Computed values

Within MACE-MPA-0 (machine-learned potential), CaLaPdZn (Amm2) is found to have a min. optical phonon freq. at Γ (imag. as negative) of 71.55 cm^-1. Within r²SCAN, bismuth oxyselenide (I4/mmm) (-0.5% uniaxial strain along [100]) is found to have a min. optical phonon freq. at Γ (imag. as negative) of 17.59 cm^-1, a mean phonon thermal conductivity κ_ph at a temperature of 300 K of 1.671 W m⁻¹ K⁻¹, a lattice contribution to the thermal conductivity normal to the c axis at 300 K of 1.999 W m⁻¹ K⁻¹, a lattice contribution to the c-axis thermal conductivity at 300 K of 1.017 W m⁻¹ K⁻¹ and an orientation-averaged phonon thermal conductivity at 300 K for isotopically pure material of 1.676 W m⁻¹ K⁻¹. In the lab, unstrained Bi2O2Se (I4/mmm) shows a thermal conductivity of 1 W/(m K) (polycrystal, 295 K, measured total). In the lab, unstrained Bi2O2Se (I4/mmm) shows a thermal conductivity of 1.74 W/(m K) (single crystal, in the basal plane, 300 K, frequency-domain thermoreflectance) and a thermal conductivity of 0.92 W/(m K) (single crystal, along c, 300 K, frequency-domain thermoreflectance). Ru3Zn (I4/mmm) was studied in PBEsol, where its min. optical phonon freq. at Γ (imag. as negative) equals 120.6 cm^-1. InAl2NAs2 (Imm2) (-1.5% biaxial strain in the (100) plane) was studied in PET-OMat-S (machine-learned potential), where its min. optical phonon freq. at Γ (imag. as negative) equals 96.93 cm^-1. V2MoS5Te (P3m1) was studied in rVV10, where its min. optical phonon freq. at Γ (imag. as negative) equals 19.85 cm^-1. La2AlGaO6 (R-3) was studied in PBEsol, where its min. optical phonon freq. at Γ (imag. as negative) equals 22.38 cm^-1. Y2CoCuC (P4/mmm) was studied in PET-OMat-S (machine-learned potential), where its min. optical phonon freq. at Γ (imag. as negative) equals 66.98 cm^-1. Sr4Au4As3P (Imm2) (-0.5% biaxial strain in the (001) plane) was studied in r²SCAN, where its min. optical phonon freq. at Γ (imag. as negative) equals 26.11 cm^-1. Within rVV10, Ge3S5Se (Cm) (+1% biaxial strain in the (001) plane) is found to have a min. optical phonon freq. at Γ (imag. as negative) of 61.69 cm^-1. Ta3AlC2 MAX phase (+1.5% uniaxial strain along [1-100]) was studied in r²SCAN, where its min. optical phonon freq. at Γ (imag. as negative) equals 49.87 cm^-1. ScInN2 (I41/amd) was studied in PBEsol, where its min. optical phonon freq. at Γ (imag. as negative) equals 140.6 cm^-1, its ε_∞ (isotropic average) equals 9.543, its mean coefficient of linear thermal expansion at T = 300 K equals 9.520 10⁻⁶/K, its CTE perpendicular to c at 300 K equals 9.906 10⁻⁶/K, its linear thermal expansion coefficient parallel to the c axis at 300 K equals 8.748 10⁻⁶/K and its mode-averaged Grüneisen parameter at T = 300 K equals 1.967. Within PET-OMat-S (machine-learned potential), LaPd4Pt (Cmmm) is found to have a min. optical phonon freq. at Γ (imag. as negative) of 34.56 cm^-1. Within SOGGA11, ZnMoN2 (P63/mmc) is found to have a min. optical phonon freq. at Γ (imag. as negative) of 77.53 cm^-1. AlB3P2As2 (P3m1) (+1% biaxial strain in the (0001) plane) was studied in PET-OMat-S (machine-learned potential), where its min. optical phonon freq. at Γ (imag. as negative) equals 74.65 cm^-1. Within r²SCAN, ZnGa6SiN8 (P-42m) is found to have a min. optical phonon freq. at Γ (imag. as negative) of 146.7 cm^-1, a mean phonon thermal conductivity κ_ph at a temperature of 300 K of 68.52 W m⁻¹ K⁻¹, a lattice contribution to the thermal conductivity normal to the c axis at 300 K of 69.23 W m⁻¹ K⁻¹, a lattice contribution to the c-axis thermal conductivity at 300 K of 67.10 W m⁻¹ K⁻¹ and an orientation-averaged phonon thermal conductivity at 300 K for isotopically pure material of 72.67 W m⁻¹ K⁻¹. Li2TaNbO6 (Amm2) was studied in r²SCAN, where its min. optical phonon freq. at Γ (imag. as negative) equals 60.76 cm^-1, its mean phonon thermal conductivity κ_ph at a temperature of 300 K equals 4.667 W m⁻¹ K⁻¹ and its orientation-averaged phonon thermal conductivity at 300 K for isotopically pure material equals 4.711 W m⁻¹ K⁻¹. Within MACE-MPA-0 (machine-learned potential), SrNiSi2 (R-3m) is found to have a min. optical phonon freq. at Γ (imag. as negative) of 123.7 cm^-1. Ta3Ti3N4 (P4mm) was studied in PBEsol, where its min. optical phonon freq. at Γ (imag. as negative) equals 68.48 cm^-1, its phonon-limited in-plane resistivity ρ_ab at 300 K equals 27.49 micro-ohm cm, its phonon-induced electrical resistivity in the c direction at 300 K equals 232.0 micro-ohm cm, its electron-phonon coupling strength λ equals 0.523 and its electron mean free path at 300 K equals 3.301 nm. orthorhombic perovskite lanthanum gallium oxide (+4.5% shear strain between [001] and [010]) was studied in HSE06, where its min. optical phonon freq. at Γ (imag. as negative) equals 74.06 cm^-1. Mg2Y3Sc (P4/mmm) (-1.5% uniaxial strain along [100]) was studied in PBEsol, where its min. optical phonon freq. at Γ (imag. as negative) equals 67.40 cm^-1. Within r²SCAN, Ba2Pd3Ga (Pmm2) is found to have a min. optical phonon freq. at Γ (imag. as negative) of 50.36 cm^-1. Sn2Si3 (Imm2) (at 1.5 GPa) was studied in PET-OMAD-S (machine-learned potential), where its min. optical phonon freq. at Γ (imag. as negative) equals 36.05 cm^-1. Al4PAsSb2 (P3m1) was studied in PET-OMat-S (machine-learned potential), where its min. optical phonon freq. at Γ (imag. as negative) equals 40.47 cm^-1, its mean phonon thermal conductivity κ_ph at a temperature of 300 K equals 19.28 W m⁻¹ K⁻¹, its lattice contribution to the thermal conductivity normal to the c axis at 300 K equals 23.06 W m⁻¹ K⁻¹, its lattice contribution to the c-axis thermal conductivity at 300 K equals 11.74 W m⁻¹ K⁻¹ and its orientation-averaged phonon thermal conductivity at 300 K for isotopically pure material equals 19.45 W m⁻¹ K⁻¹. Within SevenNet-0 (machine-learned potential), Fe2Co3Pd (P4mm) (remark: doubtful: it relaxed to a cell whose proportions differ from the given one's by over 8%) is found to have a min. optical phonon freq. at Γ (imag. as negative) of 78.59 cm^-1. Within HSE06, Nb4Rh4Ga2BiSb (I-4) (on the lattice of Nb4Co4Ga2BiSb) is found to have a min. optical phonon freq. at Γ (imag. as negative) of 116.8 cm^-1. Within PBEsol, Zr3B4 (Immm) (on the lattice of Nb3B4) is found to have a min. optical phonon freq. at Γ (imag. as negative) of 202.7 cm^-1. Within PBEsol, PdPt7Si4 (I-42m) is found to have a min. optical phonon freq. at Γ (imag. as negative) of 82.97 cm^-1. Within r²SCAN, Mg3Zn4Te7 (R3m) is found to have a min. optical phonon freq. at Γ (imag. as negative) of 21.92 cm^-1, a mean phonon thermal conductivity κ_ph at a temperature of 300 K of 9.378 W m⁻¹ K⁻¹, a lattice contribution to the thermal conductivity normal to the c axis at 300 K of 9.831 W m⁻¹ K⁻¹ and an orientation-averaged phonon thermal conductivity at 300 K for isotopically pure material of 9.730 W m⁻¹ K⁻¹. Within PET-OMat-S (machine-learned potential), CsMg2Cd2Bi3 (P4mm) is found to have a min. optical phonon freq. at Γ (imag. as negative) of 15.35 cm^-1. Rb2BaCd2O4 (C2/m) was studied in PBEsol, where its min. optical phonon freq. at Γ (imag. as negative) equals 56.91 cm^-1, its ε_∞ (isotropic average) equals 3.887 and its long-wavelength index of refraction (isotropic average) equals 1.972. Within PET-OMat-S (machine-learned potential), CaPdO3 (R-3) is found to have a min. optical phonon freq. at Γ (imag. as negative) of 187.8 cm^-1, a mean phonon thermal conductivity κ_ph at a temperature of 300 K of 9.434 W m⁻¹ K⁻¹, a lattice contribution to the thermal conductivity normal to the c axis at 300 K of 10.58 W m⁻¹ K⁻¹, a lattice contribution to the c-axis thermal conductivity at 300 K of 7.147 W m⁻¹ K⁻¹ and an orientation-averaged phonon thermal conductivity at 300 K for isotopically pure material of 9.539 W m⁻¹ K⁻¹. Pt2Si (I4/mmm) (+1% uniaxial strain along [001]) was studied in HSE06, where its min. optical phonon freq. at Γ (imag. as negative) equals 133.5 cm^-1.